Calculated properties

crystal  symmetry  system  functional  remark  result  observed
Mo2VReS8  No. 25  +1% biaxial strain in the (010) plane  LDA  -  atomic volume 16 Å^3/atom  -
Mg2SnGeO6  No. 146  +1.6% uniaxial strain along [1-100]  rigid-ion Morse (force field)  -  ΔE vs. the undeformed cell 2.130 meV atom⁻¹; uniaxial stress σ (positive in tension) 3.942 GPa  -
ordered In0.5Ga0.5N  No. 156  -3% uniaxial strain along [11-20], other dimensions held  PBE0@PBE  -  theoretical smallest direct gap 1.976 eV  In0.5Ga0.5N (alloy, wurtzite, P63mc): band gap 1.75 eV (film, 295 K, optical absorption)
Mg2CdWTe6  Imm2  -  SCAN  doubtful: it includes the strain energy of another functional's geometry  formation energy per atom -0.1 eV per atom  -